{"compound": "SnMoSe4", "space_group": "P-6m2", "system": "-2% biaxial strain in the (0001) plane", "method": "rev-vdW-DF2", "volume [Å³ per atom]": 23}
{"compound": "Ti2TaW3", "space_group": "#156", "system": "under biaxial strain of +1.6% in the (0001) plane", "method": "GGA-PBEsol", "volume [Å³ per atom]": 16}
{"compound": "WCo", "space_group": "#187", "method": "DFT-LDA", "volume [Å³ per atom]": 13}
{"compound": "ordered Hf0.5Zr0.25Ti0.25S2", "space_group": "#111", "system": "at a pressure of 10 GPa", "method": "DFT-LDA", "volume [Å³ per atom]": 18}
{"compound": "VSn2", "space_group": "#181", "system": "uniaxial strain ε = +3.6% along [0001]", "method": "GGA-PBEsol", "volume [Å³ per atom]": 19, "observed": "unstrained VSn2 (Fddd): volume 20.24 Å³/atom (diffraction)"}
{"compound": "NaBaBi", "space_group": "#189", "system": "under biaxial strain of +2.25% in the (0001) plane", "method": "SevenNet-0 (machine-learned potential)", "volume [Å³ per atom]": 39, "observed": "unstrained NaBaBi (P-62m): volume 36.16 Å³/atom (diffraction)"}
{"compound": "InGaZnO4", "space_group": "R3m", "system": "-0.5% uniaxial strain along [11-20]", "method": "SevenNet-l3i5 (machine-learned potential)", "volume [Å³ per atom]": 12}
{"compound": "kesterite-type CZTS", "method": "GGA-PBE", "volume [Å³ per atom]": 21, "observed": "volume 20.02 Å³/atom (293 K, diffraction)"}
{"compound": "AuCu3-type ThSn3", "method": "SevenNet-0 (machine-learned potential)", "volume [Å³ per atom]": 27, "observed": "volume 26.31 Å³/atom (diffraction)"}
{"compound": "full-Heusler Co2MnSb", "method": "GGA-PBEsol", "volume [Å³ per atom]": 13}
{"compound": "ordered Mg0.25Hg0.75O", "space_group": "#156", "method": "BLYP", "volume [Å³ per atom]": 18}
{"compound": "anatase titanium dioxide", "system": "under biaxial strain of -3% in the (100) plane", "method": "optB86b-vdW", "volume [Å³ per atom]": 11, "observed": "unstrained TiO2 (I41/amd): volume 12.01 Å³/atom (diffraction)"}
{"compound": "cobalt diantimonide (CoSb2)", "space_group": "#58", "method": "vdW-DF-C09", "volume [Å³ per atom]": 20}
{"compound": "wurtzite zinc sulfide", "space_group": "#186", "method": "GGA-PBE", "volume [Å³ per atom]": 20, "observed": "volume 19.81 Å³/atom (diffraction)"}
{"compound": "cubic perovskite yttrium orthoaluminate", "space_group": "#221", "system": "at a pressure of 20 GPa", "method": "DFT-LDA", "volume [Å³ per atom]": 9, "observed": "YAlO3 (P63/mmc) at ambient pressure: volume 12.34 Å³/atom (diffraction)"}
{"compound": "ordered Ni2Ge0.25Si0.75", "space_group": "#6", "system": "uniaxial strain ε = -1.2% along [001]", "method": "GGA-PBE", "volume [Å³ per atom]": 11}
{"compound": "ordered Zr0.5Ti0.5O2", "space_group": "#11", "system": "at a pressure of 2.5 GPa", "method": "GGA-PBE", "volume [Å³ per atom]": 11}
{"compound": "NbMo", "space_group": "#221", "method": "GGA-PBE", "volume [Å³ per atom]": 17}
{"compound": "VMo4", "space_group": "Fmmm", "system": "-4.5% uniaxial strain along [100]", "method": "GGA-PBE", "volume [Å³ per atom]": 15}
{"compound": "8H-silicon carbide", "space_group": "#186", "system": "under biaxial strain of +0.8% in the (10-10) plane", "method": "GGA-PBEsol", "volume [Å³ per atom]": 10, "observed": "unstrained SiC (8-layer polytype, P63mc): volume 10.34 Å³/atom (diffraction)"}
{"compound": "orthorhombic silicon diselenide", "system": "under biaxial strain of +1.5% in the (100) plane", "method": "rev-vdW-DF2", "volume [Å³ per atom]": 28, "observed": "unstrained SiSe2 (Ibam): volume 28.25 Å³/atom (diffraction)"}
{"compound": "AlScInN3", "space_group": "Imm2", "method": "PET-MAD-S 1.6+D3(BJ) (machine-learned potential)", "volume [Å³ per atom]": 11}
{"compound": "PbBi6S10", "space_group": "R-3m", "method": "PBE+D3(BJ)", "volume [Å³ per atom]": 26}
{"compound": "NiCu", "space_group": "#221", "method": "DFT-LDA", "volume [Å³ per atom]": 10}